DFT results

F6MgNi (space group P312)
functional: r2SCAN+U
total magnetic moment per atom: 0.00 μB/atom

BaHNRa (space group R-3m)
functional: DD-r2SCANH with spin-orbit coupling
theoretical bandgap energy: 2.13 eV

CuGeS7Sm3 (space group P63)
functional: DFT (r2SCAN)
density: 5.28 g/cm3
decomposition energy ΔE_d (compound minus competing phases): -45 meV atom⁻¹
lab value: density = 5.382 g/cm³ (hexagonal, calculated from X-ray cell)

MgS2Zr (space group P4/mmm), wavelength: 633, thickness: 10
functional: PBEsol, from the optical spectrum
intraband plasma frequency: 6.29 eV

AcPd3 (space group Pm-3m)
functional: DFT (PBEsol)
phonon contribution to the resistivity at T = 300 K along the best-conducting axis: 6.60 μΩ·cm
resistivity anisotropy ρ_max/ρ_min: 1.00
phonon-limited electrical resistivity at 77 K from the Ziman formula: 1.34 μΩ·cm
temperature coefficient of the phonon-limited resistivity at 300 K: 0.35 % per K
Drude transport lifetime τ_tr at T = 300 K: 33.3 fs
ħω_p (PBEsol): 4.72 eV

LiMgPtSn (space group F-43m)
functional: DFT (r2SCAN)
phonon-limited resistivity at 300 K along the most conductive direction (r2SCAN): 8.95 μΩ·cm
resistivity anisotropy ρ_max/ρ_min (r2SCAN): 1
ρ_ph(77 K) from Ziman's formula with r2SCAN: 1.65 μΩ·cm
temperature coefficient of the phonon-limited resistivity at 300 K in r2SCAN: 0.36 % per K
Drude transport lifetime τ_tr at T = 300 K: 12.4 fs
r2SCAN plasma frequency: 6.64 eV

BaBiPt (space group P-6m2)
functional: DFT (PBEsol)
density: 9.92 g/cm3
total DOS at the Fermi energy: 0.68 per eV per atom

AlF3 (space group P6/mmm)
functional: r2SCAN+rVV10
density: 2.79 g/cm3
decomposition energy ΔE_d (compound minus competing phases): 22 meV atom⁻¹
cohesive energy: 5.49 eV atom⁻¹
lab value: AlF3 (R-3c): density = 3.07 g/cm³ (288 to 298 K), cohesive energy = 5.3571 eV per atom (298 K, enthalpy of atomisation at 298.15 K)

I4OTaTl (space group C2)
functional: r2SCAN+rVV10
total magnetic moment per atom: 0.00 μB/atom

As2BaTl4 (space group Cmmm)
functional: r2SCAN+rVV10
α_sol (flat surface): 44 %
localised surface plasmon Q factor (−ε_1/ε_2) for 1550 nm light: 0.26
reflectance R at λ = 1550 nm: 69 %
luminous transmittance in daylight (10 nm film): 22 %
reflectance contrast between polarisations at 1550 nm: 18 points
ratio of the second-largest to the largest principal plasma energy: 0.96

ScGe2Cl6F (space group P-6m2)
functional: rev-vdW-DF2
formation enthalpy: -1.51 eV atom⁻¹

orthorhombic BaCu2Se2
functional: r2SCAN+rVV10
average electron effective mass: 0.38 m₀

CuAu-type CuGaTe2
functional: hybrid DFT (HSE06)
theoretical bandgap energy: 0.66 eV
lab value: CuGaTe2 (chalcopyrite, I-42d): band gap = 1.24 eV

BeHI (space group Cmc21)
functional: r2SCAN+rVV10
V/N: 19.9 Å^3/atom

GaLi2Ni (space group F-43m)
functional: DFT (r2SCAN)
electron-phonon resistivity at 300 K: 8.3 μΩ·cm

GeHgSe4Sr (space group Ama2)
functional: hybrid DFT (HSE06)
theoretical bandgap energy: 1.98 eV
lab value: band gap = 2.42 eV (powder)

GaGeNa (space group P4/nmm)
functional: DFT (r2SCAN)
density: 4.27 g/cm3
cohesive energy: 2.79 eV atom⁻¹
total DOS at the Fermi energy: 0.167 per eV per atom

AgS3Se4SiY3 (space group P63), temperature: 300
functional: Boltzmann equation in PET-MAD, on a structure that the potential relaxed and DFT didn't
average lattice thermal conductivity at 300 K from the Boltzmann transport equation with a machine-learned potential: 1.09 W m⁻¹ K⁻¹
phonon thermal conductivity in the direction of highest conductivity at 300 K from Boltzmann transport calculations with an ML potential: 1.44 W m⁻¹ K⁻¹
lattice contribution to the thermal conductivity at 300 K, minimized over direction (Boltzmann equation, ML interatomic potential): 0.92 W m⁻¹ K⁻¹
κ_L anisotropy (max/min) at 300 K from the phonon BTE with an ML potential: 1.57
mean phonon thermal conductivity κ_ph at 300 K for isotopically pure material (Boltzmann transport, machine-learned force field): 1.14 W m⁻¹ K⁻¹
mean relative phonon linewidth at 300 K (BTE, machine-learning potential): 2.5 %

Ta2Te (space group P4/nmm)
functional: DFT (PBEsol)
ω_ln: 11.2 meV
λ_L (clean limit): 111 nm
superconducting coherence length in the clean limit: 19 nm
Fermi-surface variation of the superconducting energy gap Δ: 46 %
λ × mean-squared phonon energy: 179 meV²

smithsonite (ZnCO3) (space group R-3c)
functional: hybrid DFT (HSE06)
formation enthalpy: -1.51 eV atom⁻¹
lab value: formation enthalpy = -812.78 kJ/mol (298.15 K)

La3RuIr2Sn3 (space group P-62m)
functional: DFT (r2SCAN)
density: 10.07 g/cm3
decomposition energy ΔE_d (compound minus competing phases): 16 meV atom⁻¹
cohesive energy: 5.44 eV atom⁻¹
total DOS at the Fermi energy: 0.68 per eV per atom

Ge5PbTe6 (space group P3m1)
functional: r2SCAN+rVV10
theoretical E_g^dir: 0.86 eV

PtSSe (space group C2/m)
functional: DFT (r2SCAN)
r2SCAN electron-phonon coupling constant λ at a doping of 0.1 electrons per atom: 0.55
logarithmic average phonon frequency ω_log at a doping of 0.1 electrons per atom in r2SCAN: 16.9 meV
superconducting T_c from an anisotropic r2SCAN calculation with 0.1 extra electrons/atom: 3.2 K
SC transition temperature (r2SCAN, electron-doped, 0.1 e⁻/atom): 3.1 K

orthorhombic F2Sn, start: r²SCAN
functional: G₀W₀@r2SCAN
lowest direct QP gap from one-shot GW starting from r2SCAN: 6.16 eV
r2SCAN-based G0W0 direct–fundamental gap difference: 0.56 eV

KCaI3 (space group R3c)
functional: r2SCAN+rVV10, averaged at 300 K
average hole effective mass: 1.56 m₀

HgSCN (space group C2/m)
functional: derived from perturbation theory for the dielectric response (r2SCAN)
in-plane optical anisotropy Δn: 0.874

B2S4Sr (space group I422)
functional: DFT (r2SCAN)
total magnetic moment per atom: 0.00 μB/atom

Cl6NS2Sb (space group Immm)
functional: r2SCAN+rVV10
formation enthalpy: -0.53 eV atom⁻¹

C3Cr2Lu2 (space group C2/m)
functional: DFT (r2SCAN)
total magnetic moment per atom: 0.00 μB/atom

F6KRbSn2 (space group R3)
functional: DFT-LDA
total magnetic moment per atom: 0.00 μB/atom

Ba2O6PoZr (space group R-3)
functional: DFT (r2SCAN)
average electron effective mass: 0.55 m₀

brannerite-type O6V2Zn (space group C2/m)
functional: DFT (PBEsol)
theoretical E_g^dir: 2.29 eV
lab value: smallest direct gap = 2.6 eV (powder, diffuse reflectance)